Crystal, Space group, Case, observed, Functional, Remark, Highest phonon wavenumber at q = 0 (without LO–TO splitting) [cm⁻¹]
TaNbSe₅, "I4mm, tetragonal", -, -, SevenNet-0 (machine-learned potential), without LO-TO splitting, 303
ordered Ta₀.₂Nb₀.₈N, "R3̄m, rhombohedral", -, -, PET-OMAD-S (machine-learned potential), without LO-TO splitting, 604
WHfTe4, -, "sheet, +1.5% biaxial strain in its plane", -, MACE-MPA-0 (machine-learned potential), without LO-TO splitting, 199
PbGaSnH, "P3m1, trigonal", -, -, MACE-MPA-0 (machine-learned potential), without LO-TO splitting, 1265
MnP-type NiSi, Pnma, -1.2% uniaxial strain along [001], "NiSi (Pnma): highest zone-centre phonon = 398 cm⁻¹ (film, Raman scattering at room temperature)", GFN1-xTB (tight binding), doubtful: it relaxed to a cell whose proportions differ from the given one's by over 8%; without LO-TO splitting, 289
cubic perovskite BaTiO₃, -, "-2.4% equibiaxial strain in (001), other strain components zero", "unstrained BaTiO3 (P4mm): highest zone-centre phonon = 515 cm⁻¹ (single crystal, Raman)", PBEsol, without LO-TO splitting, 518
TlNbSn₂, "P6₃mc, hexagonal", -, -, PET-MAD-S 1.6 (machine-learned potential), without LO-TO splitting, 199
Ru₂NiCo, "R3̄m, rhombohedral", -, -, PET-OMat-S (machine-learned potential), without LO-TO splitting, 244
ScNbH₂, "Pmmm, orthorhombic", "(100) biaxial strain, ε = +1.2%", -, PET-MAD-S 1.6 (machine-learned potential), without LO-TO splitting, 1486
NaAgO₂, "C2/m, monoclinic", +4.5% shear deformation between [010] and [100], -, PET-OMat-S (machine-learned potential), without LO-TO splitting, 555
MgCd2S2Se, P3m1, "-2.4% biaxial strain in the (11-20) plane, other dimensions held", -, PBEsol, without LO-TO splitting, 367
NiCl₂, -, "nanosheet, constrained to the ZnCl₂ lattice", -, PBEsol, without LO-TO splitting, 257
SnGe3, Cmcm, -, -, LDA, without LO-TO splitting, 267
PtS₂, -, "nanosheet, in-plane strain: +4.8%, biaxial", -, GFN1-xTB (tight binding), without LO-TO splitting, 303
pyrite-type CdS2, Pa-3, -, -, PBEsol, without LO-TO splitting, 489
LiWO₃, "R3̄c, rhombohedral", -, -, PBEsol, without LO-TO splitting, 834
Pt2Ir2SiGe3, Pm, -, -, PET-OMat-S (machine-learned potential), without LO-TO splitting, 374
GaAl₂H₉, "P3̄m1, trigonal", -, -, PET-MAD-S 1.6 (machine-learned potential), without LO-TO splitting, 2105
WSeTe, "P3̄m1, trigonal", "(0001) biaxial strain, ε = +2%", -, r2SCAN+D3(BJ), without LO-TO splitting, 279
ordered Al₀.₇₅In₀.₂₅, "Pm3̄m, cubic", -, -, LDA, without LO-TO splitting, 251
BaCaTiZrO₆, "F4̄3m, cubic", -, -, MACE-MPA-0 (machine-learned potential), without LO-TO splitting, 793
CaCu2O2, I41/amd, on the lattice of SrCu2O2, -, PBE, without LO-TO splitting, 522
Al₄TeSe₂S, "P3m1, trigonal", -, -, PBE+D3(BJ), without LO-TO splitting, 460
Sc3InN4, C2/m, -, -, PBEsol, without LO-TO splitting, 612
LiLaSn₂O₆, "P4/mmm, tetragonal", -, -, MACE-MPA-0 (machine-learned potential), without LO-TO splitting, 744
Nb3V3Mn2, R3m, -, -, PET-OMat-S (machine-learned potential), without LO-TO splitting, 274
ordered Sn₀.₅Ge₀.₂₅Si₀.₂₅, "P3m1, trigonal", -, -, GFN1-xTB (tight binding), without LO-TO splitting, 354
BeS, F-43m, on the lattice of BeSe, -, SCAN, without LO-TO splitting, 443
TiSiO₄, "C2, monoclinic", -, -, MACE-MPA-0+D3(BJ) (machine-learned potential), without LO-TO splitting, 1068
Ag2CuIn, I-4m2, -, -, MACE-MPA-0 (machine-learned potential), without LO-TO splitting, 153
TiTaC₂, "P4/mmm, tetragonal", "+2% strain along [100], no Poisson relaxation", -, PBEsol, without LO-TO splitting, 635
RuNi, "P4/mmm, tetragonal", -, -, PET-OMAD-S (machine-learned potential), without LO-TO splitting, 251